DFT results

With LDA, we obtain for a sheet of YVS6 (+1.2% biaxial strain in its plane) (remark: doubtful: the average over energy may be far from the value at the Fermi level itself, and can even change the other way) a D(E) averaged from about 0.2 eV below to about 0.2 eV above E_F of 0.330 states/eV per atom. With PBE+D3(BJ), we obtain for NbWMoS6 [Cm] (+1% biaxial strain in the (100) plane) a D(E) averaged from about 0.2 eV below to about 0.2 eV above E_F of 0.334 states/eV per atom, a strain energy of 1.300 meV atom⁻¹ and a half-trace of the in-plane stress tensor (compression negative) of 1.319 GPa. Calculations on CoBN2 [P-6m2] with LDA yield a D(E) averaged from about 0.2 eV below to about 0.2 eV above E_F of 0.398 states/eV per atom and an average Fermi velocity of 5.432 10⁵ m/s. With r2SCAN, we obtain for Sn2CSi [P-4m2] a D(E) averaged from about 0.2 eV below to about 0.2 eV above E_F of 0.071 states/eV per atom. Calculations on ordered Hf0.5Zr0.5Se2 [R-3m] with PBEsol yield a D(E) averaged from about 0.2 eV below to about 0.2 eV above E_F of 0.375 states/eV per atom. Calculations on MoReS4 [P-6m2] with r2SCAN yield a D(E) averaged from about 0.2 eV below to about 0.2 eV above E_F of 0.398 states/eV per atom, a spin polarisation in the vicinity of the Fermi level of 60.63 % and a maximum local spin moment of 0.754 μ_B. Calculations on MnP [P63/mmc] with optB88-vdW (remark: not the ground state) yield a D(E) averaged from about 0.2 eV below to about 0.2 eV above E_F of 0.873 states/eV per atom, an average Fermi velocity of 3.159 10⁵ m/s, a spin polarisation in the vicinity of the Fermi level of -22.94 % and a maximum local spin moment of 1.906 μ_B. Measurements on MnP (Pnma) find an ordered moment of 1.29 μB (for Mn). With PBEsol, we obtain for ordered PbGe0.5Si0.5 [C222] (in the Sn2GeSi lattice) a D(E) averaged from about 0.2 eV below to about 0.2 eV above E_F of 0.427 states/eV per atom and an average Fermi velocity of 11.31 10⁵ m/s. With TPSS, we obtain for NbMoN2 [P-3m1] a D(E) averaged from about 0.2 eV below to about 0.2 eV above E_F of 0.382 states/eV per atom and an average Fermi velocity of 6.207 10⁵ m/s. With PBE, we obtain for CsCl-type LiAg [Pm-3m] (+2% uniaxial strain along [110]) a D(E) averaged from about 0.2 eV below to about 0.2 eV above E_F of 0.299 states/eV per atom, a strain energy of 0.957 meV atom⁻¹ and a uniaxial stress σ (positive in tension) of 0.749 GPa. With PBEsol, we obtain for Ni4SiPd3 [Pm] (non-spin-polarized) a D(E) averaged from about 0.2 eV below to about 0.2 eV above E_F of 1.301 states/eV per atom and an energy with respect to the ferromagnetically initialized state of 0.61 meV per Ni atom. Calculations on Th2BiN2 [I4/mmm] with SCAN yield a D(E) averaged from about 0.2 eV below to about 0.2 eV above E_F of 0.163 states/eV per atom. With r2SCAN, we obtain for ZrPdCo2Si4 [Pm] (8 GPa) a D(E) averaged from about 0.2 eV below to about 0.2 eV above E_F of 0.377 states/eV per atom. With PBEsol, we obtain for delta-AuSn [P63/mmc] a D(E) averaged from about 0.2 eV below to about 0.2 eV above E_F of 0.335 states/eV per atom and an average Fermi velocity of 11.28 10⁵ m/s. Calculations on ZrN [P63/mmc] (on the lattice of NbN) with PBEsol yield a D(E) averaged from about 0.2 eV below to about 0.2 eV above E_F of 0.329 states/eV per atom and an average Fermi velocity of 6.269 10⁵ m/s. Calculations on ordered Hg0.75Zn0.25 [Pm-3m] with TPSS yield a D(E) averaged from about 0.2 eV below to about 0.2 eV above E_F of 0.336 states/eV per atom and an average Fermi velocity of 12.07 10⁵ m/s. With PBE, we obtain for GeSi3C3Sn [P3m1] a D(E) averaged from about 0.2 eV below to about 0.2 eV above E_F of 0.158 states/eV per atom. With r2SCAN, we obtain for Mn6RuPtN2 [P4/mmm] (+1.5% biaxial strain in the (001) plane) a D(E) averaged from about 0.2 eV below to about 0.2 eV above E_F of 0.668 states/eV per atom, a spin polarisation in the vicinity of the Fermi level of 28.97 % and a maximum local spin moment of 3.403 μ_B. Calculations on TiMo3C4 [C2/m] (-0.5% biaxial strain in the (001) plane) with PBE yield a D(E) averaged from about 0.2 eV below to about 0.2 eV above E_F of 0.438 states/eV per atom. With rSCAN, we obtain for Ta2Co [I4/mcm] ((001) plane strained biaxially by +2%) a D(E) averaged from about 0.2 eV below to about 0.2 eV above E_F of 0.880 states/eV per atom. With PBE, we obtain for an atomically thin sheet of NbW2S6 (under an in-plane biaxial strain of -1%) a D(E) averaged from about 0.2 eV below to about 0.2 eV above E_F of 0.397 states/eV per atom. With LDA, we obtain for In2CoNiBi2 [R3m] a D(E) averaged from about 0.2 eV below to about 0.2 eV above E_F of 0.702 states/eV per atom. Calculations on vacancy-ordered double perovskite Cs2MoCl6 with AM05 yield a D(E) averaged from about 0.2 eV below to about 0.2 eV above E_F of 0.754 states/eV per atom, a spin polarisation in the vicinity of the Fermi level of 100 % and a maximum local spin moment of 1.646 μ_B. Calculations on WN [P63mc] ((0001) plane strained biaxially by +1%) with LDA yield a D(E) averaged from about 0.2 eV below to about 0.2 eV above E_F of 0.720 states/eV per atom and an average Fermi velocity of 3.763 10⁵ m/s.